| crystal | symmetry | case | functional | remark | result | measured |
|---|---|---|---|---|---|---|
| Nb2RuPt | P4/mmm, #123 | (110) surface plane, film thickness 8.1 Å | DFT-PBEsol | - | vacuum work function 4.62 eV | - |
| ordered Ga0.5Al0.5N | P3m1, #156 | - | DFT-PBE | - | volume 11.2 Å^3/atom | - |
| Co3RuSi4 | R3, #146 | As_Si defect (next to 6 Co, 1 Ru and 6 Si), 1/16 substitution | DFT-PBEsol | - | net spin magnetisation per cell 2.28 μ_B; largest atomic spin magnetic moment 0.202 μ_B | - |
| MgGeN2 | P3m1 | (11-20) surface, 8.1 Å film | DFT-PBE | - | surface energy per unit area 1.08 J m⁻² | - |
| ordered HfSe1.5S0.5 | - | 2D slab | DFT (LDA) | doubtful: the cell and its end members may not have kept one structure | ΔE_mix vs. isostructural 2D HfS2 and 2D HfSe2 1.260 meV/atom | - |
| NbSnS4 | P2/m | - | PBE+D3(BJ) | - | lattice constant a 5.603 Å; unit-cell edge length b 3.507 Å; c-axis length 6.448 Å | - |
| SnSi2Ge3 | Cm, #8 | Sn_i⁰ defect, 36-atom host supercell, chemical potentials taken from the elemental phases | MACE-MPA-0 (machine-learned potential) | - | E_form 2.56 eV | - |
| carbon | R-3m, #166 | 2D slab, 3 ML | DFT-HSE06 | doubtful | vacuum work function 4.34 eV | C (graphene, P63/mmc): work function 4.31 eV (monolayer, film, 300 K, scanning Kelvin probe microscopy with gold-calibrated tip) |
| CaCd2C3N6 | C2/m | (010) surface, 5.3 Å film | DFT (LDA) | - | ionization potential (IP) 5.50 eV | - |
| CdMnSe2 | Cm, #8 | Mn_Cd⁰ defect, 32-atom supercell | DFT-HSE06 | - | calculated largest energy gap near the Fermi level 2.027 eV; calculated gap between the highest occupied and lowest unoccupied levels 2.027 eV; net spin magnetisation per cell 5 μ_B; largest atomic spin magnetic moment 4.415 μ_B | - |
| HfZrNb2O8 | I-42m, #121 | - | MACE-MPA-0 (machine-learned potential) | - | volume 11.2 Å^3/atom | - |
| YRu2Si2 | I4/mmm, #139 | Ge_Si defect, 1/10 substitution | DFT-r2SCAN | - | energy of substitution 0.62 eV | - |
| SnMoS4 | - | sheet | DFT-PBE | - | vacuum work function 5.89 eV | - |
| MoSSe | P-3m1 | sheet, 1 layer | PBE+D3(BJ) | - | E_form -0.73 eV atom⁻¹ | - |
| L11 NiCu | R-3m, #166 | (11-20) surface plane, film thickness 6.3 Å | DFT-PBE | - | total magnetic moment per atom 0.22 μB per atom | - |
| AlInGa4As6 | C222, #21 | - | PBE+D3 | - | m_h* (harmonic average over directions) 0.060 m_0; E_mix (ref. InGa2As3 and AlGa2As3, both I-4m2) -0.343 meV/atom | - |